Computed values

MoSSe in No. 187, P-6m2 ordering, 30% unlike pairs by PW91 (remark: doubtful: it includes the strain energy of another functional's geometry) → total-energy difference E − E(ordered P3m1) 1.553 meV atom⁻¹
LiPd2Sb in Fm-3m by rev-vdW-DF2 → formation enthalpy -0.5 eV atom⁻¹
In$_{6}$As in No. 166 by PET-OMAD-S (machine-learned potential) → formation enthalpy 0.1 eV atom⁻¹
HfTaC$_{2}$ in No. 115, -1% (100) biaxial strain by vdW-DF → mean density of states in a window of roughly ±0.2 eV centred on E$_{F}$ 0.345 states/eV per atom, average band velocity magnitude at E$_{F}$ 5.768 10⁵ m/s, energy difference ΔE with respect to the unstrained lattice 2.785 meV atom⁻¹, ⟨σ$_{∥}$⟩ (tension positive) -2.908 GPa
TiWCP in R3m by RPBE → formation enthalpy -0.5 eV atom⁻¹
Sn2Si3 in Imm2 by DFT-PBE → ρ 4.083 g/cm^3, average nearest-neighbor distance ⟨d$_{NN}$⟩ 2.536 angstrom, a-axis length 4.168 angstrom, b lattice parameter 4.208 angstrom, c 29.83 angstrom, mean distance between the tin site and the 4 closest atoms 2.651 angstrom
alpha-Sn in No. 227, -1.5% (001) biaxial strain by DFT (LDA) → V/N 34 Å³/atom; vs experiment: unstrained Sn (Fd-3m): volume 34.19 Å³/atom (diffraction)
ordered WSe$_{0.25}$S$_{1.75}$ in No. 8, -2.4% (100) biaxial strain by PBE+D3(BJ) → longest center-to-vertex distance in the W coordination polyhedron 2.519 angstrom, strain perpendicular to the (100) plane 0.829 %
LaHgAl$_{3}$ in No. 107 by DFT-PBE → ρ 6.315 g/cm^3, average nearest-neighbor distance ⟨d$_{NN}$⟩ 2.773 angstrom, a-axis length 4.442 angstrom, c 11.21 angstrom, mean distance between the mercury site and the 5 closest atoms 2.680 angstrom
SrAu$_{2}$ZrSe$_{4}$ in No. 44 by PW91 → mean density of states in a window of roughly ±0.2 eV centred on E$_{F}$ 0.141 states/eV per atom
BaCa$_{2}$PAs in No. 99, +0.8% (100) biaxial strain by SevenNet-l3i5 (machine-learned potential) → V/N 38 Å³/atom
fluorite-type MgF$_{2}$ by SevenNet-0 (machine-learned potential) → V/N 10 Å³/atom; vs experiment: MgF2 (P42/mnm): volume 10.88 Å³/atom (diffraction)
GeSiN$_{2}$O in No. 4, -2% uniaxial deformation along [010] by HSE06@PBE → calculated minimum direct band gap 5.365 eV
NaSb in No. 123 by PET-MAD-S 1.6 (machine-learned potential) → V/N 26 Å³/atom; vs experiment: NaSb (P21/c): volume 29.80 Å³/atom (diffraction)
NbReS$_{2}$Se$_{2}$ in No. 187, +1.5% (0001) biaxial strain by r²SCAN+rVV10 → calculated VBM–CBM gap 0.0 eV
Mg$_{2}$GaVP$_{4}$ in No. 82, +2% (100) biaxial strain by DFT (r2SCAN) → lowest zone-center optical phonon frequency (negative if imaginary) 98.74 cm-1
Rb$_{3}$CuO$_{2}$ in No. 14 by DFT-PBEsol (remark: doubtful) → hole effective mass (harmonic mean over directions) 9.257 mₑ
Ru$_{6}$AgNi in No. 187, at the lattice parameters of Co$_{6}$AgNi by DFT-PBEsol → mean density of states in a window of roughly ±0.2 eV centred on E$_{F}$ 1.194 states/eV per atom
Hf$_{2}$Zr$_{2}$C$_{3}$N in No. 160, +1% uniaxial deformation along [0001] by DFT (LDA) → V/N 12 Å³/atom
Al$_{2}$NP in No. 187 by rVV10 → V/N 18 Å³/atom
ordered Si$_{0.375}$Ge$_{0.625}$ in No. 25 by Tersoff (force field) → lowest zone-center optical phonon frequency (negative if imaginary) 116.4 cm-1
HfGe$_{2}$SiO$_{8}$ in No. 6 by MACE-MPA-0 (machine-learned potential) → formation enthalpy -2.4 eV atom⁻¹
TaNb$_{2}$P$_{3}$ in No. 38 by DFT-PBE → mean density of states in a window of roughly ±0.2 eV centred on E$_{F}$ 0.207 states/eV per atom
MgHg$_{2}$PAs in No. 156 by DFT-PBEsol → V/N 21 Å³/atom